zircon-type ScPO4 (I41/amd, tetragonal) / PBE / ρ_calc: 3.585 g/cc / mean nearest-neighbour distance: 1.659 angstrom / unit-cell parameter a: 6.673 angstrom / c-axis lattice parameter: 5.822 angstrom / mean distance d_avg of the 8 nearest atoms from the Sc site: 2.227 angstrom; vs observed: density 3.7 g/cm³ (tetragonal), a = 6.578, c = 5.79 Å (tetragonal)
RbO3I (R3m, rhombohedral) / PBE / ρ_calc: 4.356 g/cc / mean nearest-neighbour distance: 2.092 angstrom / unit-cell parameter a: 6.473 angstrom / c-axis lattice parameter: 8.207 angstrom / mean distance d_avg of the 3 nearest atoms from the I site: 1.837 angstrom; vs observed: density 4.56 g/cm³, a = 6.413 Å
ZnSnO2 (Imma, orthorhombic) / PBE / ρ_calc: 4.749 g/cc / mean nearest-neighbour distance: 2.077 angstrom / unit-cell parameter a: 5.534 angstrom / b-axis lattice constant: 5.595 angstrom / c-axis lattice parameter: 9.762 angstrom / mean distance d_avg of the 4 nearest atoms from the Zn site: 2.019 angstrom
ordered Al2BiAs0.5Sb0.5 (P-42m, tetragonal) / r2SCAN / ρ_calc: 5.186 g/cc / mean nearest-neighbour distance: 2.595 angstrom / unit-cell parameter a: 6.132 angstrom / c-axis lattice parameter: 6.152 angstrom / mean distance d_avg of the 4 nearest atoms from the Bi site: 2.718 angstrom
Fe2CoCu (Cmcm, orthorhombic) / PBEsol / ρ_calc: 8.803 g/cc / mean nearest-neighbour distance: 2.447 angstrom
Sc2HgSe2Te2 (R3m) / PBE+D3(BJ) / ρ_calc: 5.547 g/cc / mean nearest-neighbour distance: 2.698 angstrom / unit-cell parameter a: 4.209 angstrom / c-axis lattice parameter: 41.20 angstrom / mean first-shell distance at the Se site: 2.675 angstrom
PdNi3GeSi3 (Pm, monoclinic) / r2SCAN / ρ_calc: 7.014 g/cc / mean nearest-neighbour distance: 2.308 angstrom / unit-cell parameter a: 5.299 angstrom / b-axis lattice constant: 3.373 angstrom / c-axis lattice parameter: 5.821 angstrom / β (conventional cell): 90.48 deg
Sr2SnTiO6 (P4/mmm, tetragonal) / PBE / ρ_calc: 5.556 g/cc / mean nearest-neighbour distance: 2.147 angstrom / unit-cell parameter a: 4.036 angstrom / c-axis lattice parameter: 8.034 angstrom / mean distance d_avg of the 6 nearest atoms from the Sn site: 2.039 angstrom
Ga2AlSb3 (Cm, monoclinic), Imm2-type ordering / r2SCAN / ρ_calc: 5.060 g/cc / mean nearest-neighbour distance: 2.659 angstrom
Ti2PtAg (P4/mmm) / PBEsol / ρ_calc: 10.58 g/cc / mean nearest-neighbour distance: 2.755 angstrom / unit-cell parameter a: 2.793 angstrom / c-axis lattice parameter: 8.027 angstrom / mean distance d_avg of the 14 nearest atoms from the Ag site: 3.013 angstrom
Pt (Im-3m, cubic) / PBEsol / ρ_calc: 21.32 g/cc / mean nearest-neighbour distance: 2.702 angstrom / unit-cell parameter a: 3.120 angstrom / minimum nearest-neighbour distance for Pt: 2.702 angstrom; vs observed: Pt (Fm-3m): density 21.45 g/cm³ (pure)
Nb3Mo3C2N4 (P-3m1, trigonal) / r2SCAN / ρ_calc: 8.361 g/cc / mean nearest-neighbour distance: 2.206 angstrom / unit-cell parameter a: 2.944 angstrom / c-axis lattice parameter: 17.11 angstrom / mean distance d_avg of the 6 nearest atoms from the Nb site: 2.243 angstrom
tetragonal ZnF2 / PBEsol / ρ_calc: 4.938 g/cc / mean nearest-neighbour distance: 2.023 angstrom / unit-cell parameter a: 4.711 angstrom / c-axis lattice parameter: 3.132 angstrom / mean distance d_avg of the 6 nearest atoms from the Zn site: 2.035 angstrom; vs observed: density 4.95 g/cm³ (298 K), a = 4.703, c = 3.134 Å (296 K)
WCo2Al (Fm-3m), spins alternating (001) planes / PBEsol / ρ_calc: 11.06 g/cc / mean nearest-neighbour distance: 2.532 angstrom
SbBN2 (P3m1) / PBEsol / ρ_calc: 6.286 g/cc / mean nearest-neighbour distance: 1.735 angstrom / unit-cell parameter a: 2.886 angstrom / c-axis lattice parameter: 5.880 angstrom / mean distance d_avg of the 4 nearest atoms from the Sb site: 2.255 angstrom
ScGaN2 (R-3m) / PBEsol / ρ_calc: 5.770 g/cc / mean nearest-neighbour distance: 2.162 angstrom / unit-cell parameter a: 3.105 angstrom / c-axis lattice parameter: 14.75 angstrom / mean distance d_avg of the 6 nearest atoms from the Ga site: 2.149 angstrom
BaSrHfSnO6 (I-4, tetragonal) / PBE / ρ_calc: 7.205 g/cc / mean nearest-neighbour distance: 2.214 angstrom / unit-cell parameter a: 5.843 angstrom
BiNbO4 (Cmmm, orthorhombic) / PBEsol / ρ_calc: 7.253 g/cc / mean nearest-neighbour distance: 2.032 angstrom / unit-cell parameter a: 7.172 angstrom / b-axis lattice constant: 7.265 angstrom / c-axis lattice parameter: 3.215 angstrom / mean distance d_avg of the 6 nearest atoms from the Nb site: 2.007 angstrom; vs observed: BiNbO4 (phase not stated): density 7.297 g/cm³ (from XRD lattice parameters)
GeS (P63mc, hexagonal) / r2SCAN / ρ_calc: 3.440 g/cc / mean nearest-neighbour distance: 2.419 angstrom / unit-cell parameter a: 4.587 angstrom / c-axis lattice parameter: 5.546 angstrom / minimum nearest-neighbour distance for Ge: 2.419 angstrom; vs observed: GeS (amorphous): density 3.31 g/cm³ (freshly precipitated powder)
PbGe2SiTe5 (Cm, monoclinic) / PBE / ρ_calc: 5.699 g/cc / mean nearest-neighbour distance: 2.720 angstrom / unit-cell parameter a: 13.92 angstrom / b-axis lattice constant: 6.042 angstrom / c-axis lattice parameter: 9.515 angstrom / β (conventional cell): 132.1 deg
Cd2Ta2O7 (Fd-3m), +3% uniaxial strain along [110] / PBEsol / ρ_calc: 8.155 g/cc / mean nearest-neighbour distance: 2.047 angstrom / smallest first-neighbour distance of cadmium: 2.240 angstrom / longest center-to-vertex distance in the Cd coordination polyhedron: 2.283 angstrom / mean transverse strain ε_trans: -0.799 %
bcc Fe, uniaxial strain ∥ [001]: -2.4% / PBEsol / ρ_calc: 8.638 g/cc / mean nearest-neighbour distance: 2.408 angstrom / smallest first-neighbour distance of iron: 2.408 angstrom / longest center-to-vertex distance in the Fe coordination polyhedron: 2.408 angstrom / mean transverse strain ε_trans: 0.815 %; vs observed: unstrained Fe (Im-3m): density 7.8 g/cm³ (99.98% pure)
SnGeSe2 (Cm) / rev-vdW-DF2 / ρ_calc: 5.707 g/cc / mean nearest-neighbour distance: 2.654 angstrom / unit-cell parameter a: 8.842 angstrom / b-axis lattice constant: 8.101 angstrom / c-axis lattice parameter: 12.16 angstrom / β (conventional cell): 111.1 deg
ScIn3B3 (R3m, rhombohedral) / PBEsol / ρ_calc: 4.929 g/cc / mean nearest-neighbour distance: 2.017 angstrom / unit-cell parameter a: 8.629 angstrom / c-axis lattice parameter: 6.611 angstrom / mean distance d_avg of the 3 nearest atoms from the In site: 2.370 angstrom
Sb2Ti2O7 (Fd-3m, cubic) / PBEsol / ρ_calc: 5.724 g/cc / mean nearest-neighbour distance: 2.025 angstrom / unit-cell parameter a: 10.15 angstrom / mean distance d_avg of the 6 nearest atoms from the Ti site: 1.960 angstrom
ordered In0.5Al0.5As0.5Sb0.5 (Pmm2, orthorhombic) / PBEsol / ρ_calc: 6.208 g/cc / mean nearest-neighbour distance: 2.771 angstrom / unit-cell parameter a: 5.382 angstrom / b-axis lattice constant: 5.398 angstrom / c-axis lattice parameter: 3.116 angstrom / mean distance d_avg of the 4 nearest atoms from the As site: 2.745 angstrom
monoclinic HfO2 / PBEsol / ρ_calc: 10.32 g/cc / mean nearest-neighbour distance: 2.065 angstrom / unit-cell parameter a: 5.078 angstrom / b-axis lattice constant: 5.156 angstrom / c-axis lattice parameter: 5.246 angstrom / β (conventional cell): 99.64 deg; vs observed: density 10.108 g/cm³ (monoclinic, baddeleyite type, 298 K, X-ray density), a = 5.116, b = 5.172, c = 5.295 Å (on the paper's own axes)
CaAl2HfO6 (Pmma, orthorhombic), Pmma-type order, 67% pairs of dissimilar atoms / PBEsol / ρ_calc: 6.250 g/cc / mean nearest-neighbour distance: 1.935 angstrom / unit-cell parameter a: 7.338 angstrom / b-axis lattice constant: 5.181 angstrom / c-axis lattice parameter: 5.152 angstrom
PbCdSSe (Pmm2, orthorhombic) / PBEsol / ρ_calc: 5.713 g/cc / mean nearest-neighbour distance: 2.646 angstrom / unit-cell parameter a: 4.307 angstrom / b-axis lattice constant: 4.525 angstrom / c-axis lattice parameter: 6.423 angstrom / mean distance d_avg of the 4 nearest atoms from the Pb site: 2.869 angstrom
VNbO4 (Cmmm, orthorhombic) / PBEsol / ρ_calc: 5.323 g/cc / mean nearest-neighbour distance: 1.979 angstrom / unit-cell parameter a: 6.571 angstrom / b-axis lattice constant: 6.661 angstrom / c-axis lattice parameter: 2.963 angstrom / mean distance d_avg of the 6 nearest atoms from the V site: 1.977 angstrom
Sn2Zr2SSe7 (P3m1) / rev-vdW-DF2 / ρ_calc: 5.467 g/cc / mean nearest-neighbour distance: 2.696 angstrom / unit-cell parameter a: 3.798 angstrom / c-axis lattice parameter: 24.42 angstrom / mean distance d_avg of the 6 nearest atoms from the Zr site: 2.677 angstrom
hexagonal ZnS / PBE / ρ_calc: 4.005 g/cc / mean nearest-neighbour distance: 2.357 angstrom / unit-cell parameter a: 3.846 angstrom / c-axis lattice parameter: 6.308 angstrom / mean distance d_avg of the 4 nearest atoms from the Zn site: 2.359 angstrom; vs observed: density 4.09 g/cm³ (wurtzite 2H, X-ray density), a = 3.822, c = 6.26 Å (wurtzite, 300 K)